First-principles data

crystal & space group & case & theory & remark & result & measured \\
\hline
ScWTcOs intermetallic & F-43m & - & DFT-r2SCAN & - & density 13.80 g/cm³; cohesive energy 6.93 eV/atom; states at Fermi level 0.181 per eV per atom & - \\
rubidium sodium copper sulfide Rb2NaCuS2 & C2/c & - & DFT-r2SCAN & - & magnetic moment 0.00 μB per atom & - \\
Ca3Zn2As2H4 & I4/mmm & - & r²SCAN with independent particles and r²SCAN's gap, where absorption reaches 1 per μm & by direct transitions alone, 1.04 eV above the indirect gap & photon energy at which absorption reaches 1 per μm 2.02 eV & - \\
AgZnAl intermetallic & Ama2 & - & DFT-r2SCAN & - & computed band gap 0.00 eV & - \\
sodium sulfide Na2S & R3m & - & r²SCAN+rVV10 & - & static dielectric constant 7.6 & Na2S (Fm-3m): static permittivity 5 \\
1T-TiTe2 & - & - & r²SCAN+rVV10 & - & volume 27.3 Å³ per atom & volume 26.76 Å³/atom (diffraction) \\
Pr3Mg2Au3Pb intermetallic & Amm2 & - & DFT-r2SCAN & 4f moments left out & magnetic moment 0.00 μB per atom & - \\
Li2TaH5 & R-3m & - & DFT-r2SCAN & - & formation energy -0.29 eV per atom & - \\
sodium aluminum molybdenum oxide NaAlMo2O8 & P-3m1 & - & DFT-HSE06 & - & computed band gap 5.34 eV & NaAlMo2O8 (monoclinic, C2/c): optical gap 4.5 eV (ceramic, diffuse reflectance) \\
ordered Mg0.5Cd0.5 & Pmma & - & DFT-r2SCAN & - & density 5.44 g/cm³; energy above competing phases -19 meV/atom; cohesive energy 1.50 eV/atom; states at Fermi level 0.27 per eV per atom & - \\
Nb5W intermetallic & Cmmm & - & isotropic Eliashberg theory in PBEsol & - & superconducting temperature by isotropic Eliashberg theory 7.8 K & - \\
strontium protactinium nitride SrPaN2 & R-3m & - & DFT-r2SCAN & - & volume 16.7 Å³ per atom & - \\
lanthanum beryllium nitride La2BeN2 & I4/mmm & - & r²SCAN+rVV10 & - & volume 16.3 Å³ per atom & - \\
CsPbSb & Imm2 & - & r²SCAN+rVV10 & - & volume 40.8 Å³ per atom & - \\
HoPd2Pb & Pmmn & - & DFT-r2SCAN & - & volume 19.8 Å³ per atom & - \\
lithium strontium phosphide LiSrP & P4/nmm & gap: G0W0, wavelength: 589, thickness: 100 & r²SCAN+rVV10 & - & computed Kane energy of the transition across the least direct gap 3.50 eV & - \\